Simulation summary

Calculations on the MnFeB2(010) surface [Amm2] (thickness t = 4.3 Å) with hybrid DFT (HSE06) yield a net spin moment of 1.4 μ_B/atom.
With DFT-PBEsol, we obtain for a neutral interstitial N atom (N_i) in Mn5Fe3 [Cmmm] (Mn-rich environment, 32 atoms per supercell) (remark: doubtful) a formation enthalpy of -1.5 eV.
Calculations on a neutral H interstitial in TiSi2C3 [P3m1] (54-atom cell, from the pure elements) with DFT (r2SCAN) yield a formation enthalpy of 0.9 eV.
With DFT (r2SCAN), we obtain for a neutral Sc vacancy (V_Sc) (13-fold site) in Sc6NiGa2 [P-62m] (supercell of 27 atoms) (remark: doubtful) a density of states within about 0.4 eV of the Fermi energy of 0.826 states/eV per atom, a degree of spin polarisation around EF of 32.50 %, a total spin magnetic moment of the cell of 7.189 μB and a largest on-site spin moment of 0.406 μB.
With DFT (r2SCAN), we obtain for HfNb3Mo2N6 [P3m1] an enthalpy of formation of -1.0 eV per atom.
Calculations on Cu6BiAsTe8 [Amm2] with DFT (r2SCAN) yield a density of states within about 0.4 eV of the Fermi energy of 0.464 states/eV per atom and an enthalpy of mixing ΔH_mix from the I-42m end members Cu3AsTe4 and Cu3BiTe4 of 6.868 meV atom⁻¹.
Calculations on Mg3Pd4As [C2/m] with PET-OMAD-S (machine-learned potential) yield a mean atomic volume of 15 Å³/atom.
With N12, we obtain for the Pt3Cu(10-10) surface [R-3m] (thickness t = 6.3 Å) (remark: doubtful: it includes the strain energy of another functional's geometry) a specific surface energy of 2.0 J m⁻².
With hybrid DFT (HSE06), we obtain for VMoO5 [P4/n] a largest on-site spin moment of 0.732 μB. As measured, VMoO5 (P4/n) has an ordered moment of 0.41 μB (for V, 2 K, neutron powder diffraction).
With hybrid DFT (HSE06), we obtain for a sheet of NbCo2Te3 [P21/m] (2 layers) (remark: doubtful) a WF of 4.4 eV.
With vdW-DF, we obtain for ZrTi2V6Mn3 [Immm] an enthalpy of formation of -0.1 eV per atom.
With DFT (r2SCAN), we obtain for Ge substituting for Al in W5MoAl2 [P-4m2] (1 in 8) a density of states within about 0.4 eV of the Fermi energy of 0.398 states/eV per atom.
With MS1, we obtain for a Hf-for-Sc substitution (Hf_Sc) (15-fold site) in Sc2Ni12P7 [P-6] (on 1 of 4 sublattice sites) (remark: doubtful: it includes the strain energy of another functional's geometry) a substitution energy of 0.5 eV.
With r2SCAN+D3(BJ)-ATM, we obtain for a P-for-S substitution (P_S) (site 2 of 6) in a sheet of W4MoS6Te4 (on 1 of 18 sublattice sites) (remark: doubtful: it includes the strain energy of another functional's geometry) a substitution energy of 2.0 eV.
With M08-HX, we obtain for Ga7N3As4 [R3] a calculated largest gap near EF of 3.915 eV and a calculated energy of the lowest unoccupied state relative to the highest occupied state of 3.915 eV.
Calculations on a neutral interstitial Li atom (Li_i) in Ga5Al3As8 [P1] (32-atom supercell, referenced to the pure elements) with DFT (LDA) (remark: doubtful: it includes the strain energy of another functional's geometry) yield a formation enthalpy of -0.1 eV.
Calculations on a sheet of CaMnCl6 [C2] (2 layers thick) with rVV10 yield an electron effective mass m* of 4.89 m₀.
Calculations on Mo2IrNiGe2 [P-4m2] with hybrid DFT (HSE06) (remark: doubtful: it includes the strain energy of another functional's geometry) yield an enthalpy of formation of -0.1 eV per atom.
With optPBE-vdW, we obtain for BaMn2C2 [I4/mmm] (remark: doubtful: it includes the strain energy of another functional's geometry) an enthalpy of formation of -0.2 eV per atom.
With DFT-PBEsol, we obtain for Y8Pt3PSe4 [R-3m] a density of states within about 0.4 eV of the Fermi energy of 0.626 states/eV per atom.
Calculations on a neutral In vacancy (V_In) (next to 4 As) in In5As4Sb [Cm] (supercell of 30 atoms) with DFT (r2SCAN) (remark: doubtful: the moment doesn't fit the electron count, so bands are partly filled on this k-mesh) yield a total spin magnetic moment of the cell of 0.731 μB and a largest on-site spin moment of 0.160 μB.
With AM05, we obtain for the LaNiCuSi2(100) surface [I-4m2] (thickness t = 8.2 Å) a density of states within about 0.2 eV of the Fermi energy of 0.750 states/eV per atom.
With r2SCAN+D3(BJ)-ATM, we obtain for the Pd8InSn2(001) surface [Immm] (thickness t = 18.2 Å) a specific surface energy of 1.6 J m⁻².
Calculations on Sb substituting for Sn (site 2 of 3) in LuMn6Sn6 [P6/mmm] (1 in 18) with DFT (r2SCAN) yield a substitution energy of 0.0 eV.